DFT results

Task: estimate the PBE+U result for MnFeF₅ in C2/c, monoclinic.
Answer: largest spin moment on one atom 4.650 μB

Task: estimate the PBEsol result for VWO₅ in Pmc2₁, orthorhombic.
Answer: volume 15.6 Å³ per atom

Task: estimate the PBEsol result for TaP in I41md.
Answer: lowest optical phonon at the zone centre (negative if imaginary) 143.4 cm⁻¹

Task: estimate the PBEsol result for HfWO₅ in Pmc2₁, orthorhombic (remark: doubtful).
Answer: hole mass (harmonic mean over directions) 3.158 m_e

Task: estimate the PBE result for Ba₂PbSn₃O₉ in P4/mmm, tetragonal.
Answer: elastic constant C33 254.5 GPa, elastic constant C44 83.06 GPa, Poisson's ratio (Hill average) 0.245, longitudinal speed of sound in a polycrystal 5.762 km/s, transverse speed of sound in a polycrystal 3.347 km/s and elastic Debye temperature 454.4 K

Task: estimate the r²SCAN result for K2SnGeCl6 in Pm (+1.5% biaxial strain in the (100) plane, other dimensions held).
Answer: calculated smallest direct gap 3.509 eV

Q: What does r²SCAN give for W₄Mo₃ in C2/m, monoclinic (remark: doubtful: it includes the strain energy of another functional's geometry)?
A: The energy of formation is 0.01 eV per atom.

In experiments on Ga4PAs3 (alloy, F-43m), the band gap is 1.72 eV (film, photoluminescence).
Task: estimate the PBE0@PBE result for Ga4PAs3 in Pc.
Answer: calculated band gap 2.32 eV

Q: What does PBE give for W2MoS9 in Cmmm?
A: The lattice constant a is 9.115 Å, the lattice constant b is 15.78 Å, the lattice constant c is 4.677 Å, the density is 3.713 g/cm³, the mean distance to the nearest neighbour is 2.343 Å and the shortest distance from S to its first shell of neighbours is 2.338 Å.

Task: estimate the LDA result for Sr₂NbSnO₆ in P4/mmm, tetragonal (at 4 GPa).
Answer: density of states within about 0.2 eV of the Fermi level 0.390 states/eV per atom

Task: estimate the PBE result for MnP-type VAs ((010) biaxial strain, ε = +1%).
Answer: volume 15.5 Å³ per atom

When unstrained HfO2 (phase not stated) is measured, the smallest direct gap is 5.9 eV.
Task: estimate the HSE06@PBE result for o-HfO₂ in Pca2₁, orthorhombic (+1% strain applied along the [100] axis).
Answer: calculated smallest direct gap 6.507 eV

Q: What does PBEsol give for ThGeSe in I4/mmm, tetragonal (in the ThGeTe lattice)?
A: The mean distance to the nearest neighbour is 3.057 Å and the mean distance from the Se site to its 9 nearest neighbours is 3.413 Å.

Q: What does LDA (VWN) give for Ti₂MoPt in Fm3̄m, cubic?
A: The calculated band gap is 0.00 eV.

Task: estimate the PBE result for AgScPt3O8 in R3m.
Answer: calculated smallest direct gap 1.220 eV

Task: estimate the PBEsol result for InGaAlN₃ in Cmc2₁, orthorhombic (at 2.5 GPa) (remark: doubtful).
Answer: hole mass (harmonic mean over directions) 0.537 m_e